{"compound": "K2PbS2", "space_group": "P31m", "method": "HSEsol", "calculated smallest direct band-gap energy E_g,dir [eV]": 2.02, "calculated E_gap with SO coupling [eV]": 1.78, "ρ [g/cm^3]": 3.94, "E_hull (compound itself excluded from the hull) [meV per atom]": 80}
{"compound": "RbLiZnS2", "space_group": "I-4m2", "method": "r2SCAN+rVV10", "calculated smallest direct band-gap energy E_g,dir [eV]": 3.17}
{"compound": "MgCdS2", "space_group": "P-4m2", "method": "HSEsol", "calculated smallest direct band-gap energy E_g,dir [eV]": 3.09, "calculated E_gap with SO coupling [eV]": 3.07, "ρ [g/cm^3]": 3.56, "E_hull (compound itself excluded from the hull) [meV per atom]": 32}
{"compound": "ScGa3N4", "space_group": "Pmn21", "method": "HSE06", "calculated smallest direct band-gap energy E_g,dir [eV]": 3.78, "calculated E_gap with SO coupling [eV]": 3.78}
{"compound": "CdZnP4", "space_group": "Pc", "method": "HSE06", "calculated smallest direct band-gap energy E_g,dir [eV]": 2.44}
{"compound": "Li2TiN2", "space_group": "P-3m1", "method": "HSE06", "calculated smallest direct band-gap energy E_g,dir [eV]": 2.61}
{"compound": "ScP", "space_group": "F-43m", "experiment": "ScP (Fm-3m): band gap = 1.1 eV (p to d gap)", "method": "HSE06", "calculated smallest direct band-gap energy E_g,dir [eV]": 2.42}
{"compound": "Ce2Lu2O7", "space_group": "Fd-3m", "method": "HSE06", "calculated smallest direct band-gap energy E_g,dir [eV]": 2.86}
{"compound": "Ge(SeO3)2", "space_group": "Pa-3", "experiment": "Ge(SeO3)2 (P21/c): band gap = 5.27 eV (powder, optical diffuse reflectance)", "method": "HSE06", "calculated smallest direct band-gap energy E_g,dir [eV]": 5.31, "calculated E_gap with SO coupling [eV]": 5.24}
{"compound": "YInTiO5", "space_group": "Pnma", "method": "HSE06", "calculated smallest direct band-gap energy E_g,dir [eV]": 4.61, "calculated E_gap with SO coupling [eV]": 4.24, "ρ [g/cm^3]": 5.36, "E_hull (compound itself excluded from the hull) [meV per atom]": 56}
{"compound": "Ca3Cu4WO8", "space_group": "C2/m", "method": "HSE06", "calculated smallest direct band-gap energy E_g,dir [eV]": 2.50, "ρ [g/cm^3]": 4.86}
{"compound": "Y2SiPoO4", "space_group": "Pbcm", "method": "HSE06", "calculated smallest direct band-gap energy E_g,dir [eV]": 2.37}